orthorhombic ordered Cd0.25Zn0.75O (Amm2) was studied in PBE, where its average volume per atom equals 13.5 Å3/atom.
rhombohedral Cr3TiN (R-3m) was studied in MACE-MPA-0 (machine-learned potential) (remark: doubtful), where its average volume per atom equals 11.4 Å3/atom.
elpasolite Rb2NaNiF6 was studied in PBE+U, where its average volume per atom equals 15.5 Å3/atom.
cubic ScRuZn2 (Fm-3m) was studied in SevenNet-0 (machine-learned potential), where its average volume per atom equals 15.7 Å3/atom.
Within CHGNet 0.3.0 (machine-learned potential), rhombohedral indium manganite (MnInO3) (R3m) (remark: not the ground state) is found to have an average volume per atom of 12.2 Å3/atom.
cubic rubidium tin bromide (RbSnBr3) (Pm-3m) (+1% biaxial strain in the (111) plane) was studied in PBEsol, where its average volume per atom equals 38.5 Å3/atom.
When BN (P63/mmc) is measured, the volume is 9.04 Å³/atom (diffraction). h-BN (P63/mmc) was studied in rev-vdW-DF2, where its average volume per atom equals 9.0 Å3/atom.
HfVCo7 (Cmme) was studied in PBE, where its average volume per atom equals 12.1 Å3/atom.
In experiments on In (I4/mmm), the volume is 26.02 Å³/atom (diffraction). Within r²SCAN, In (Im-3m) is found to have an average volume per atom of 26.8 Å3/atom.
In4GaAs5 (R3m) (at 1 GPa) was studied in revPBE, where its average volume per atom equals 29.1 Å3/atom.
Experiment gives unstrained SiO2 (C2/c) a volume of 17.22 Å³/atom (diffraction). SiO2 (C2/c) (-1.5% uniaxial strain along [010]) was studied in non-SCC DFTB (tight binding), where its average volume per atom equals 13.6 Å3/atom.
Within LDA, W4SeTe7 (Pm) (+3% biaxial strain in the (001) plane) is found to have an average volume per atom of 24.6 Å3/atom.
In the lab, GeO2 (P42/mnm) shows a volume of 9.23 Å³/atom (diffraction). α-cristobalite germanium dioxide was studied in PBE+D3, where its average volume per atom equals 14.8 Å3/atom.
Within PBE, hexagonal BiPbO2 (P63/mmc) is found to have an average volume per atom of 20.3 Å3/atom.
In experiments on unstrained TiN (Fm-3m), the volume is 9.49 Å³/atom (diffraction). Within GFN1-xTB (tight binding), titanium nitride (TiN) (+1.5% biaxial strain in the (001) plane) is found to have an average volume per atom of 9.3 Å3/atom.
cubic Cu2CoSn (Fm-3m) was studied in SevenNet-l3i5 (machine-learned potential) (remark: not the ground state), where its average volume per atom equals 13.9 Å3/atom.
orthorhombic BaLaAuSi3 (Amm2) was studied in LDA, where its average volume per atom equals 23.1 Å3/atom.
tetragonal SrZrPd4Si4 (P4mm) was studied in MACE-MPA-0 (machine-learned potential), where its average volume per atom equals 17.5 Å3/atom.
Within PBEsol+D3, trigonal ordered Cd0.5Hg0.5Te (P3m1) is found to have an average volume per atom of 32.7 Å3/atom.
Within r²SCAN, trigonal Hg3S2Se (P3m1) is found to have an average volume per atom of 27.2 Å3/atom.
Within SevenNet-l3i5 (machine-learned potential), rhombohedral BaNiSe2 (R-3m) is found to have an average volume per atom of 24.6 Å3/atom.
Al2InGaO6 (R3) was studied in PBE, where its average volume per atom equals 10.0 Å3/atom.
WMo3S8 (Imm2) (-0.5% biaxial strain in the (010) plane) was studied in PBE+D3(BJ), where its average volume per atom equals 17.2 Å3/atom.
Within PBEsol, tetragonal In5GaBi6 (P-4m2) is found to have an average volume per atom of 28.6 Å3/atom.